## hexagonal Au3 Cr1 (P6_3/mmc), AFM ↑↑↓↓
BLYP results
net spin moment: 0.0 Bohr magnetons per atom

## Rh4BiP3S4 (R3), P1 order with 50% unlike pairs
DFT-LDA results
calculated band gap: 0.9 eV

## β-Nb2C, uniaxially strained by -3% along [11-20], zero transverse strain
r²SCAN results
mean nearest-neighbour (NN) spacing: 2.151 angstrom
shortest bond length from Nb to its first coordination sphere: 2.145 angstrom
d_max from Nb to its first coordination shell: 2.195 angstrom

## triclinic Hg3 S1 Te2 (P1)
MS0 results
orientationally averaged effective hole mass (harmonic average): 0.745 m_e

## trigonal Mo1 S4 Se2 W2 (P-3m1)
r2SCAN+rVV10 results
DOS near EF (about ±0.2 eV): 0.400 states/eV per atom

## CO2 (Pbcn), at 1 GPa
rVV10 results
mean atomic volume: 13 Å³ per atom
observed: CO2 (Pa-3) at ambient pressure: volume = 14.82 Å³/atom (150 K, diffraction)

## Os2B3 (P63/mmc)
MACE-MPA-0 (machine-learned potential) results
elastic stiffness coefficient c44: 166.2 GPa
ν_VRH: 0.289
longitudinal wave velocity of the polycrystalline aggregate: 5.997 km s⁻¹
polycrystalline transverse sound velocity: 3.269 km s⁻¹
Debye temperature from elastic constants: 513.2 K

## cubic Ca8 Rh1 (Fm-3m)
HISS results
remark: doubtful
DOS near EF (about ±0.2 eV): 0.588 states/eV per atom

## Ta2O5 (C2/m), +0.8% uniaxial strain along [001]
PET-OMat-S (machine-learned potential) results
mean atomic volume: 19 Å³ per atom
observed: unstrained Ta2O5 (Pmmm): volume = 12.73 Å³/atom (diffraction)

## rhombohedral In4 Rh3 (R-3m)
mBEEF results
mean atomic volume: 18 Å³ per atom

## YTeF (P63/mmc), +3.6% uniaxial strain along [11-20]
TPSSh results
calculated band gap: 1.0 eV

## tetragonal Bi1 Ge1 Te2 Zr2 (P-4m2)
MS-PBEl results
R(589 nm): 49.45 %
refractive index at 589 nm: 4.008
imaginary refractive index (589 nm): 2.576
refractive index at 193 nm: 1.185
imaginary refractive index (193 nm): 2.351

## tetragonal Ga1 Mg1 O1 Y2 (P4/mmm)
r2SCAN-L results
mean atomic volume: 19 Å³ per atom

## rhombohedral Al7 Cd2 Y3 (R-3m)
PET-MAD-S 1.6 (machine-learned potential) results
bulk modulus B0: 74 GPa

## tetragonal Br6 K2 Te1 (I4/m)
GGA-PBEsol results
mean atomic volume: 33 Å³ per atom
observed: Br6 K2 Te1 (Fm-3m): volume = 34.47 Å³/atom (diffraction)

## tetragonal Rh1 Ru1 Zr6 (I4/mmm), -1.2% equibiaxial strain in (001)
HSE results
mean atomic volume: 20 Å³ per atom